Simulation summary

compound; space group; case; theory; remark; result; experiment
Al6C3N2; R-3m, No. 166; Te replacing N (Te_N), substitution level 1/8; HISS; doubtful; "net μ_spin per cell 0.500 Bohr magnetons; maximum spin magnetic moment on a single atom 0.023 Bohr magnetons"; -
CdK2GeSe4; I-42m, No. 121; (100)-oriented surface, t_film = 11.9 Å; DFT (PBEsol); -; E_vac − E_CBM 3.81 eV; -
PtSbAs; P213; -; r2SCAN meta-GGA; -; "lattice parameter a 6.261 Å; mass density 10.60 g cm⁻³; mean nearest-neighbour distance 2.573 Å; shortest interatomic distance 2.555 Å"; -
intermetallic Mg5AgSn4; P4/mmm, No. 123; (110)-oriented surface, t_film = 7.0 Å; r2SCAN meta-GGA; doubtful; density of states within about 0.2 eV of the Fermi energy 0.451 states/eV per atom; -
intermetallic AgCu2Al2; P4/mbm, No. 127; (101)-oriented surface, t_film = 10.3 Å; r²SCAN+rVV10+SOC; -; WF 4.67 eV; -
LiBeN; P21/c; -; N12; -; mean atomic volume 8.2 Å^3/atom; volume 8.58 Å³/atom (diffraction)
intermetallic RhCo5Pt2; I4/mmm, No. 139; neutral Rh antisite on the Co site (Rh_Co) (next to 6 Co, 4 Pt and 2 Rh), pure-element reservoirs, 32-atom supercell; r2SCAN meta-GGA; -; energy of formation 0.30 eV; -
Y3PdAl5; P-62m; (10-10) surface, 18.1 Å film; HSE06 hybrid DFT; -; WF 3.43 eV; -
NiAs-type BaO; -; Ti replacing Ba (Ti_Ba), substitution level 1/18; vdW-DF3-opt1; doubtful: it includes the strain energy of another functional's geometry; ΔE_sub 2.03 eV; -
intermetallic Co2Pd2Ni5; C2/m, No. 12; (100)-oriented surface, t_film = 20.5 Å; HSE06 hybrid DFT; -; "density of states within about 0.2 eV of the Fermi energy 0.239 states/eV per atom; spin polarisation near the Fermi level -21.35 %; maximum spin magnetic moment on a single atom 2.493 Bohr magnetons"; -
barium aluminum tin hydride BaAlSnH; P3m1, No. 156; (11-20)-oriented surface, t_film = 6.9 Å; mTASK; -; ionisation energy 3.59 eV; -
ordered TiPtSe1.5S0.5Te2; P1, No. 1; -; rev-vdW-DF2; doubtful: it relaxed to a cell whose proportions differ from the given one's by over 8%; "density of states within about 0.4 eV of the Fermi energy 0.302 states/eV per atom; energy of mixing ΔE_mix (reference states: TiPtSe2Te2 and TiPtS2Te2, both in space group Cm) -4.888 meV per atom"; -